{"formula": "GdYbAl2O6", "sg": "P-3m1, No. 164", "case": "under 10 GPa", "xc": "rSCAN", "remark": "4f levels left out", "calculated VBM–CBM gap [eV]": 4.39}
{"formula": "InGaPSb", "sg": "P3m1", "xc": "DFT-r2SCAN", "calculated VBM–CBM gap [eV]": 0.32}
{"formula": "thortveitite-type In2Ge2O7", "xc": "r²SCAN+rVV10", "calculated VBM–CBM gap [eV]": 2.77, "expt.": "band gap 4.43 eV"}
{"formula": "MgCdTe2", "sg": "P-4m2, No. 115", "case": "at the lattice parameters of MgMnTe2", "xc": "DFT-HSE06", "calculated VBM–CBM gap [eV]": 2.55}
{"formula": "CuSbOSe", "sg": "R3m, No. 160", "xc": "GW (G0W0 from PBE)", "remark": "doubtful: the k-points may have missed a band edge, or a crossing of bands", "calculated VBM–CBM gap [eV]": 0.73}
{"formula": "TlNaCl2", "sg": "P4/mmm, No. 123", "xc": "HSE06@PBE", "calculated VBM–CBM gap [eV]": 3.64}
{"formula": "PtNi3GeSi3", "sg": "Pm", "case": "+4.5% biaxial strain in the (010) plane", "xc": "WC", "calculated VBM–CBM gap [eV]": 0.00}
{"formula": "Cd2AlNbS6", "sg": "R3, No. 146", "case": "-0.75% equibiaxial strain in (11-20)", "xc": "DFT-PBE", "calculated VBM–CBM gap [eV]": 1.00}
{"formula": "beta-NaS", "sg": "P63/mmc, No. 194", "xc": "HSE06@PBE", "calculated VBM–CBM gap [eV]": 2.33}
{"formula": "HfSnSi2O8", "sg": "I-4m2, No. 119", "case": "+3% equibiaxial strain in (110)", "xc": "DFT (LDA)", "calculated VBM–CBM gap [eV]": 1.89}
{"formula": "La2CoNi", "sg": "R3m", "case": "at 4 GPa", "xc": "rev-vdW-DF2", "calculated VBM–CBM gap [eV]": 0.00}
{"formula": "Mg3CdZn4O8", "sg": "Pm, No. 6", "case": "under 12 GPa", "xc": "HSE06@PBE", "calculated VBM–CBM gap [eV]": 3.27}
{"formula": "Pb8Se7Te", "sg": "C2/m, No. 12", "case": "+2% equibiaxial strain in (100), other strain components zero", "xc": "HSEsol", "calculated VBM–CBM gap [eV]": 0.75}
{"formula": "W2Se3Te", "case": "sheet, +2% biaxial strain in its plane", "xc": "DFT-PBE", "calculated VBM–CBM gap [eV]": 1.21}
{"formula": "Fe3CoPt3Ni5", "sg": "Pmm2, No. 25", "case": "+3% equibiaxial strain in (001), other strain components zero", "xc": "DFT-PBEsol", "calculated VBM–CBM gap [eV]": 0.00}
{"formula": "zinc-blende AlP", "case": "+2% equibiaxial strain in (001), other strain components zero", "xc": "GW (G0W0 from PBE)", "calculated VBM–CBM gap [eV]": 2.24, "expt.": "unstrained AlP (zinc blende, F-43m): band gap 2.43 eV (298 K)"}
{"formula": "PtPd", "sg": "Pm-3m, No. 221", "xc": "DFT-PBEsol", "calculated VBM–CBM gap [eV]": 0.00}
{"formula": "SnPbSeTe", "sg": "R3m, No. 160", "xc": "vdW-DF-cx", "calculated VBM–CBM gap [eV]": 0.25}
{"formula": "Ga3As2Sb", "sg": "C2221, No. 20", "xc": "optB88-vdW", "calculated VBM–CBM gap [eV]": 0.15}
{"formula": "Ga3Al2P5", "sg": "Cm, No. 8", "xc": "HSE06@PBE", "calculated VBM–CBM gap [eV]": 2.24}
{"formula": "NbMoN2", "sg": "P-3m1", "case": "+1% biaxial strain in the (10-10) plane", "xc": "DFT-PBE", "calculated VBM–CBM gap [eV]": 0.00}
{"formula": "YLuCl6", "sg": "C2", "case": "-0.5% uniaxial strain along [100]", "xc": "PBE+D3(BJ)", "calculated VBM–CBM gap [eV]": 4.62}
{"formula": "Al3GaO6", "sg": "R-3, No. 148", "case": "+2% equibiaxial strain in (0001)", "xc": "HSE06@PBE", "calculated VBM–CBM gap [eV]": 6.16, "expt.": "Al3GaO6 (alloy, R-3c): band gap 7.88 eV (film, XPS energy-loss onset)"}
{"formula": "EuH2", "sg": "Pnma, No. 62", "case": "+1.5% equibiaxial strain in (001)", "xc": "DFT-PBEsol", "calculated VBM–CBM gap [eV]": 0.16, "expt.": "unstrained EuH2 (Pnma): band gap 1.85 eV (optical absorption)"}
{"formula": "InGaN2", "sg": "P3m1, No. 156", "xc": "HSEsol", "calculated VBM–CBM gap [eV]": 1.24, "expt.": "In0.5Ga0.5N (alloy, wurtzite, P63mc): band gap 1.75 eV (film, 295 K, optical absorption)"}
{"formula": "GaAlN2", "sg": "P3m1", "xc": "DFT (LDA)", "calculated VBM–CBM gap [eV]": 3.02}
{"formula": "Ca2HfO4", "sg": "Pbam, No. 55", "xc": "HSE06@PBE", "calculated VBM–CBM gap [eV]": 5.65}
{"formula": "Sn2GeSi", "sg": "R3m, No. 160", "xc": "DFT-PBE", "calculated VBM–CBM gap [eV]": 0.00}
{"formula": "ScTaO4", "sg": "Cmc21", "case": "at 12 GPa", "xc": "DFT-PBEsol", "calculated VBM–CBM gap [eV]": 3.72}
{"formula": "rock-salt GaN", "sg": "Fm-3m", "xc": "PBE+D3", "calculated VBM–CBM gap [eV]": 0.54, "expt.": "GaN (P63mc): band gap 3.39 eV (bulk)"}
{"formula": "CaCdPF", "sg": "P4/nmm, No. 129", "xc": "r²SCAN0", "calculated VBM–CBM gap [eV]": 2.88}
{"formula": "AlInN2", "sg": "R-3m, No. 166", "case": "+2.25% uniaxial strain parallel to [0001]", "xc": "HSE06@PBE", "calculated VBM–CBM gap [eV]": 3.00, "expt.": "Al0.5In0.5N (alloy, wurtzite, P63mc): optical gap 2.56 eV (film, sputtered on sapphire, degenerate n-type 10^20-10^21 cm-3, Burstein-Moss shifted)"}